Calculated properties

Sm16RuZn7Sb32 [I-42m, no. 121]; r²SCAN+rVV10; volume per atom 27 Å³/atom
FePd7(114) surface [I4/mmm, no. 139]; r2SCAN meta-GGA; r2SCAN molecular adsorption energy of CH4 -0.11 eV
SrNb2O6 [Pnma], (201) surface; r2SCAN meta-GGA; ionization potential (IP) 6.1 eV
tetragonal YOF; r²SCAN+rVV10; D_calc 5.19 g/cm^3; E_compound − E_competing phases 20 meV/atom; cohesive energy 6.94 eV per atom [lab value: YOF (rhombohedral, R-3m): density = 5.23 g/cm³ (powder, X-ray density, X-ray diffraction)]
Ta2Nb5W5 [C2/m, no. 12]; r2SCAN meta-GGA; D_calc 14.21 g/cm^3; cohesive energy 7.38 eV per atom; electronic DOS g(EF) 0.802 per eV per atom
CeRhSi2(131) surface [Cmcm, no. 63]; RPBE; adsorption energy of CO calculated with the RPBE functional -1.203 eV
SrBe2N2 [I4/mcm, no. 140]; r2SCAN meta-GGA; total magnetic moment per atom 0.0 μB per atom
Ir3Si2 [P-3m1]; DFT (PBEsol); modulus of rigidity (G) 114 GPa; modulus of elasticity in tension 300 GPa
Sc2SiP [Cmcm, no. 63]; r²SCAN+rVV10; volume per atom 18 Å³/atom
TlPd3O4 [Fm-3m]; the study of doping limits (r²SCAN, against HSE06's band edges); n-type doping limit below the conduction band minimum 0.406 eV; p-type doping limit relative to the valence band maximum -0.16 eV
MgTiN2 [R-3m, no. 166], titanium-site vanadium; r²SCAN, against HSE06's band edges; depth of the donor charge transition level from the CBM 0.25 eV; acceptor level above the VBM 1.12 eV; energy separation between the deepest defect level and the nearest band edge 0.25 eV
PdAs2 [Pa-3, no. 205]; r2SCAN meta-GGA; volume per atom 18 Å³/atom [lab value: volume = 17.87 Å³/atom (diffraction)]